Calculated properties

Formula; Symmetry; Case; Functional; Remark; Result; experimental value
potassium hexafluoroplatinate(IV); P-3m1, #164; -; rev-vdW-DF2; doubtful; mean electron mass 3.05 electron masses; -
Cd4Sn4SeSTe6; P-1, #2; -; PET-MAD-S 1.6 (machine-learned potential); without LO-TO splitting; top optical phonon 145 cm⁻¹; -
intermetallic CaAgBi; P63/mmc, #194; -; rMS-RPBEl; -; volume 28 Å³ per atom; -
strontium zinc arsenide (Sr2Zn2As3); C2/m, #12; -; N12; -; energy of formation -0.7 eV per atom; -
zirconium aluminum gallium oxide (Zr12AlGaO2); R-3, #148; +1.5% biaxial strain in the (0001) plane, other dimensions held; OFR2; -; density of states within about 0.4 eV of the Fermi level 0.891 states/eV per atom; -
germanium dioxide; C2/m, #12; -0.5% uniaxial strain along [001]; r2SCAN meta-GGA; doubtful; hole mass (harmonic mean over directions) 3.691 m_e; -
Bi2S2Se; R-3m, #166; -; CAM-B3LYP; -; calculated smallest direct gap 3.990 eV; -
zirconium germanide (Zr3Ge4); Cmcm, #63; +1% biaxial strain in the (100) plane; PET-MAD-S 1.6 (machine-learned potential); -; volume 19 Å³ per atom; -
Fe3C; P6322; -0.75% biaxial strain in the (0001) plane; DFT (PBEsol); -; "density of states within about 0.2 eV of the Fermi level 0.840 states/eV per atom; spin polarisation near the Fermi level -29.73 %; largest spin moment on one atom 1.820 μB; magnetocrystalline anisotropy (positive for an easy axis) 0.042 meV/atom; magnetocrystalline anisotropy per volume (positive for an easy axis) 0.695 MJ/m³; orbital moment of the most magnetic element 0.043 μB"; unstrained Fe3C (cementite, Pnma): magnetic anisotropy constant = 0.334 MJ/m³ (single crystal, 5 K, magnetocrystalline anisotropy energy, easy axis c, hard axis a)
MgAl2PbO6; R3; on the lattice of MgAl2GeO6; DFT (PBEsol); -; bulk modulus 265 GPa; -
potassium sodium thorium chloride (KNaThCl6); Cm, #8; -; DFT (PBEsol); -; volume 32 Å³ per atom; -
intermetallic Ti3Mo5; Cmmm, #65; -; MACE-MPA-0 (machine-learned potential); -; lowest optical phonon at the zone centre (negative if imaginary) 150.2 cm⁻¹; -
vacancy-ordered double perovskite Cs2TeBr6; Fm-3m; -0.75% uniaxial strain along [001]; r2SCAN meta-GGA; doubtful; hole mass (harmonic mean over directions) 1.768 m_e; -
potassium zinc cobalt hydride (KZnCoH6); P312, #149; -; SCAN0; -; calculated band gap 4.3 eV; -
sodium lithium iron hydride (Na2LiFeH6); P-3m1, #164; spins up-up-down; LDA (VWN); doubtful: the smearing may have much effect on the result; energy relative to the parallel start 1.057 meV per Fe atom; -
Ac2CrAlO6; P4/mmm; -; DFT (PBEsol); not the ground state; elastic Debye temperature 542.0 K; -
strontium nickel tin germanide (SrNiSn2Ge); I4mm, #107; -; PET-OMat-S (machine-learned potential); -; "shear modulus (Hill average) 26.38 GPa; Young's modulus (Hill average) 69.14 GPa; elastic constant C11 92.20 GPa; elastic constant C12 42.55 GPa; elastic constant C13 45.17 GPa; elastic constant C33 96.46 GPa"; -
C2H6N10O2; P-1, #2; at 4.5 GPa; HSE06+D3; -; "lattice constant a 4.626 Å; lattice constant b 5.638 Å; lattice constant c 6.427 Å; density 2.168 g/cm³; mean distance to the nearest neighbour 1.203 Å; shortest distance from C to its first shell of neighbours 1.325 Å"; C2H6N10O2 (P-1): a = 4.75, b = 5.893, c = 6.704 Å (single crystal, 153.15 K, single-crystal X-ray diffraction, on the paper's own axes)
zirconium tantalum carbide (ZrTa3C4); C2/m, #12; +1.6% uniaxial strain along [100]; r2SCAN meta-GGA; -; "lattice constant a 10.78 Å; lattice constant b 3.180 Å; lattice constant c 5.525 Å; density 12.15 g/cm³; mean distance to the nearest neighbour 2.238 Å; shortest distance from Zr to its first shell of neighbours 2.305 Å"; -
lead copper oxide (PbCu2O3); Pmmn, #59; -; MS0; doubtful: it includes the strain energy of another functional's geometry; energy of formation -0.7 eV per atom; -
ordered BaIn2.5Al1.5; P-4m2, #115; -; PET-MAD-S 1.6 (machine-learned potential); -; volume 27 Å³ per atom; -
C12H8N2Te4; P-1, #2; +2% biaxial strain in the (001) plane; r²SCAN+D3(BJ); -; "density of states within about 0.4 eV of the Fermi level 0.085 states/eV per atom; energy relative to the unstrained cell 0.599 meV/atom; mean in-plane stress, positive in tension 0.410 GPa"; -
BaCrF6; R-3m; spins alternating (10-10) planes; DFT-LDA; -; largest spin moment on one atom 1.814 μB; -
CCl2F2; Fdd2; at 1 GPa; HSE06+D3; -; "lattice constant a 10.12 Å; lattice constant b 14.76 Å; lattice constant c 4.951 Å; density 2.171 g/cm³; mean distance to the nearest neighbour 1.500 Å; shortest distance from Cl to its first shell of neighbours 1.736 Å"; CCl2F2 (Fdd2): a = 10.168, b = 14.964, c = 5.1 Å (1.5 K, powder neutron diffraction, on the paper's own axes)